SG4 run on iridium gallium germanide (Ir2Ga2Ge) (No. 164) (remark: doubtful: it relaxed to a cell whose proportions differ from the given one's by over 8%) finished: density of electronic states g(E) within roughly 0.2 eV on either side of the Fermi level = 0.494 states/eV per atom
r²SCAN run on zinc nitride (ZnN) (No. 216) finished: density of electronic states g(E) within roughly 0.2 eV on either side of the Fermi level = 0.751 states/eV per atom, Fermi velocity averaged over the Fermi surface = 4.665 10⁵ m/s
r²SCAN run on Pd5AgSe (P4/mmm) finished: density of electronic states g(E) within roughly 0.2 eV on either side of the Fermi level = 0.448 states/eV per atom
HSE03 run on tin telluride (Sn2Te) (No. 194) (remark: doubtful) finished: density of electronic states g(E) within roughly 0.2 eV on either side of the Fermi level = 0.522 states/eV per atom
r²SCAN run on TiZnGa2 (P4/mmm) finished: density of electronic states g(E) within roughly 0.2 eV on either side of the Fermi level = 0.260 states/eV per atom, Fermi velocity averaged over the Fermi surface = 7.215 10⁵ m/s, polycrystalline shear modulus in the Voigt-Reuss-Hill approximation = 75.81 GPa, E_VRH = 187.0 GPa, elastic stiffness c11 = 219.5 GPa, elastic stiffness c12 = 62.65 GPa
GGA-PBEsol run on Co-Ru-Ni-Al compound Co2RuNi2Al5 (No. 99), -4.5% uniaxial strain along [001], other dimensions held finished: density of electronic states g(E) within roughly 0.2 eV on either side of the Fermi level = 0.414 states/eV per atom, spin polarization near the Fermi level = -0.33 %, largest single-site spin moment (m_max) = 0.260 Bohr magnetons, longitudinal stress in uniaxial tension (+) or compression (−) = -17.95 GPa
mBEEF run on Ni-Ag-Cu compound Ni3AgCu2 (No. 156) finished: density of electronic states g(E) within roughly 0.2 eV on either side of the Fermi level = 0.573 states/eV per atom, spin polarization near the Fermi level = -46.62 %, largest single-site spin moment (m_max) = 0.908 Bohr magnetons
DFT-LDA run on D03 Mn3Si, -1% uniaxial strain along [111] finished: density of electronic states g(E) within roughly 0.2 eV on either side of the Fermi level = 1.215 states/eV per atom, Fermi velocity averaged over the Fermi surface = 1.733 10⁵ m/s, spin polarization near the Fermi level = 45.44 %, largest single-site spin moment (m_max) = 1.590 Bohr magnetons, energy difference ΔE with respect to the unstrained lattice = 1.170 meV/atom, longitudinal stress in uniaxial tension (+) or compression (−) = -3.751 GPa; vs experiment: unstrained Mn3Si (DO3, Fm-3m): ordered moment 0.19 μB (for Mn, A,C site)
DFT-LDA run on strontium gold aluminum germanide (SrAuAl2Ge) (No. 107) finished: density of electronic states g(E) within roughly 0.2 eV on either side of the Fermi level = 0.258 states/eV per atom
GGA-PBEsol run on Rh-Ni-Cu-Al compound RhNiCu3Al5 (No. 99), +2% biaxial strain in the (100) plane, other dimensions held finished: density of electronic states g(E) within roughly 0.2 eV on either side of the Fermi level = 0.321 states/eV per atom, energy difference ΔE with respect to the unstrained lattice = 9.899 meV/atom, half-trace of the in-plane stress tensor (compression negative) = 5.837 GPa
GGA-PBEsol run on L12 Fe3Ga, +2% uniaxial strain along [110], other dimensions held finished: density of electronic states g(E) within roughly 0.2 eV on either side of the Fermi level = 0.472 states/eV per atom, Fermi velocity averaged over the Fermi surface = 2.797 10⁵ m/s, spin polarization near the Fermi level = -35.36 %, largest single-site spin moment (m_max) = 2.397 Bohr magnetons, energy difference ΔE with respect to the unstrained lattice = 4.060 meV/atom, longitudinal stress in uniaxial tension (+) or compression (−) = 6.157 GPa; vs experiment: unstrained Fe3Ga (Fm-3m): ordered moment 1.7 μB (for Fe)
HSE run on Rh6NiPt (Cmmm) finished: density of electronic states g(E) within roughly 0.2 eV on either side of the Fermi level = 0.677 states/eV per atom, spin polarization near the Fermi level = 2.56 %, largest single-site spin moment (m_max) = 1.433 Bohr magnetons